First-principles data

At the PBEsol level, ZnMn2Se4 (Fd-3m) shows a lattice constant a of 10.45 Å, a density of 5.715 g/cm³ and a mean distance to the nearest neighbour of 2.455 Å. Experiment gives ZnMn2Se4 (Fd-3m) a = 10.9 Å (spinel).

At the PBEsol level, Ta2O5 (Pmm2) shows a lattice constant a of 3.834 Å, a lattice constant b of 7.310 Å, a lattice constant c of 6.188 Å, a density of 8.461 g/cm³, a mean distance to the nearest neighbour of 1.934 Å and a shortest distance from Ta to its first shell of neighbours of 1.920 Å. Experimentally, Ta2O5 (phase not stated) has a density of 8.24 g/cm³.

According to PBE, B6Ba2CdO12 (No. 148) has a lattice constant a of 7.232 Å, a lattice constant c of 17.86 Å, a density of 3.966 g/cm³, a mean distance to the nearest neighbour of 1.545 Å, a shortest distance from Ba to its first shell of neighbours of 2.806 Å and a longest distance from Ba to its first shell of neighbours of 3.010 Å. Measurements on it find a = 7.143, c = 17.405 Å (X-ray diffraction).

According to PBE, Lu4OSb2 (No. 139) has a lattice constant a of 4.364 Å, a lattice constant c of 16.88 Å, a density of 9.908 g/cm³ and a mean distance to the nearest neighbour of 2.678 Å.

At the PBEsol level, GeSi2 (P3m1) (+1% uniaxial strain along [0001]) shows a lattice constant a of 3.886 Å, a lattice constant c of 9.622 Å, a density of 3.400 g/cm³, a mean distance to the nearest neighbour of 2.379 Å, a shortest distance from Ge to its first shell of neighbours of 2.390 Å and a longest distance from Ge to its first shell of neighbours of 2.418 Å.

At the PBEsol level, InNaSe2 (No. 166) ([1-100] axis strained uniaxially by +2.4%) shows a lattice constant a of 4.038 Å, a lattice constant c of 20.77 Å, a density of 5.101 g/cm³, a mean distance to the nearest neighbour of 2.820 Å, a shortest distance from Na to its first shell of neighbours of 3.012 Å and a longest distance from Na to its first shell of neighbours of 3.023 Å. Measurements on unstrained InNaSe2 (CsCl2I type, R-3m) find a = 3.972, c = 20.89 Å.

According to PBE, Ge10V9Zr3 (No. 8) has a lattice constant a of 18.44 Å, a lattice constant b of 5.125 Å, a lattice constant c of 7.856 Å and a β of the conventional cell of 115.1 °.

At the PBEsol level, CHf4P4 (No. 139) (-3.6% (001) biaxial strain) shows a lattice constant a of 4.390 Å, a lattice constant c of 21.13 Å, a density of 6.931 g/cm³, a mean distance to the nearest neighbour of 2.398 Å, a shortest distance from Hf to its first shell of neighbours of 2.195 Å and a longest distance from Hf to its first shell of neighbours of 2.520 Å.

According to r2SCAN+D3(BJ), alpha-AuF6O2 (+3% (001) biaxial strain) has a lattice constant a of 4.860 Å, a lattice constant b of 5.111 Å, a lattice constant c of 4.943 Å, a density of 4.916 g/cm³, a mean distance to the nearest neighbour of 1.752 Å and a shortest distance from F to its first shell of neighbours of 1.918 Å. Measurements on AuF6O2 (P-1) find a = 4.933, b = 4.973, c = 5.006 Å (diffraction, on the paper's own axes).

According to PBE, C5Ca4Fe2Ni (No. 12) has a lattice constant a of 11.20 Å, a lattice constant b of 3.683 Å, a lattice constant c of 10.06 Å and a β of the conventional cell of 112.1 °.

At the r2SCAN level, AgCoNbRh (No. 47) (+3% (001) biaxial strain) shows a lattice constant a of 3.641 Å, a lattice constant b of 4.140 Å, a lattice constant c of 3.924 Å, a density of 10.18 g/cm³, a mean distance to the nearest neighbour of 2.676 Å and a shortest distance from Ag to its first shell of neighbours of 2.676 Å.

At the PBE level, Al4GaInN6 (No. 8) (-3% (010) biaxial strain) shows a lattice constant a of 11.48 Å, a lattice constant b of 3.278 Å, a lattice constant c of 7.385 Å, a density of 4.652 g/cm³, a mean distance to the nearest neighbour of 1.899 Å and a shortest distance from In to its first shell of neighbours of 2.070 Å.